Q: What does r2SCAN meta-GGA give for Mn3 Pt2 [P4/mmm] (under uniaxial strain of +2% in the [100] direction, other dimensions fixed) (remark: not the ground state)?
A: The net magnetic moment μ is 2.58 μB per atom.

Q: What does HSE03 give for MgRuPb2O6 [C2/m]?
A: The net magnetic moment μ is 0.20 μB per atom.

Q: What does HSE06 hybrid DFT give for Zr2CrN [P-3m1]?
A: The net magnetic moment μ is 0.00 μB per atom.

Task: estimate the HSE06 hybrid DFT result for F4 Mo1 N2 [P-1].
Answer: net magnetic moment μ 0.29 μB per atom

Task: estimate the PBEsol+SOC result for Co3 P4 Ru1 Y2 [C222].
Answer: net magnetic moment μ 0.14 μB per atom

Task: estimate the HISS result for Co2 Pd1 Pt5 [I4/mmm] (under uniaxial strain of +2.4% in the [001] direction, other dimensions fixed).
Answer: net magnetic moment μ 0.92 μB per atom

Q: What does HSE06 hybrid DFT give for iron(III) niobate (FeNbO4) [Pnc2] (remark: not the ground state)?
A: The net magnetic moment μ is 0.83 μB per atom.

Q: What does DFT-LDA give for Ga1 Mn4 Si4 Zn3 [Amm2] (lattice fixed to that of Mn4Zn3GaGe4)?
A: The net magnetic moment μ is 0.72 μB per atom.

Task: estimate the r2SCAN meta-GGA result for Co1 Ir1 Ni2 Si2 [P4mm] (lattice fixed to that of IrPdNi2Si2).
Answer: net magnetic moment μ 0.26 μB per atom

Task: estimate the optB88-vdW+U result for spinel nickel germanate.
Answer: net magnetic moment μ 0.57 μB per atom

Task: estimate the r2SCAN meta-GGA result for Ag1 Fe1 Ni5 Pt1 [P4/mmm].
Answer: net magnetic moment μ 0.88 μB per atom

Q: What does OFR2 give for MnCoRhSn [Pmmm]?
A: The net magnetic moment μ is 1.24 μB per atom.
When MnCoRhSn (F-43m) is measured, the saturation moment per atom is 1.208 μB (5 K, SQUID magnetometry).

Q: What does optB88-vdW give for Al3 Fe2 [P-3m1] (lattice fixed to that of Fe2Ga3)?
A: The net magnetic moment μ is 0.69 μB per atom.

Q: What does r2SCAN+rVV10 give for Hg1 Mn4 S2 Te3 [R3m] (remark: not the ground state)?
A: The net magnetic moment μ is 2.00 μB per atom.

Q: What does r2SCAN meta-GGA give for Co3 Ga2 Mn1 [P2/m]?
A: The net magnetic moment μ is 0.94 μB per atom.

Q: What does LDA (VWN) give for Co1 Fe2 [Cmmm]?
A: The net magnetic moment μ is 2.25 μB per atom.

Q: What does HSE06 hybrid DFT give for Co1 Mn1 Ru1 Sn1 [Pmmm]?
A: The net magnetic moment μ is 1.32 μB per atom.

Task: estimate the r2SCAN meta-GGA result for Cu4 Fe3 Ga1 [P4/mmm] (lattice fixed to that of Fe3Co4Ga).
Answer: net magnetic moment μ 1.06 μB per atom

Task: estimate the DFT-LDA result for Ba1 K1 O6 V2 [Fm-3m] (lattice fixed to that of KBaTa2O6).
Answer: net magnetic moment μ 0.00 μB per atom

Task: estimate the DFT (PBEsol) result for Al1 Fe6 Ga1 Ge4 [Immm].
Answer: net magnetic moment μ 0.72 μB per atom

Task: estimate the BEEF-vdW result for Cu1 V1 Zr1 [Imma] (lattice fixed to that of ZrVIr).
Answer: net magnetic moment μ 0.17 μB per atom

Task: estimate the optB88-vdW+SOC result for Ba1 Ca1 Fe1 S6 Sr1 [F-43m].
Answer: net magnetic moment μ 0.30 μB per atom

Q: What does PBEsol+SOC give for Al1 Co3 Ge2 [P6/mmm]?
A: The net magnetic moment μ is 0.03 μB per atom.

Task: estimate the DFT-LDA result for Fe3 Ga1 Sb2 [P6/mmm].
Answer: net magnetic moment μ 0.00 μB per atom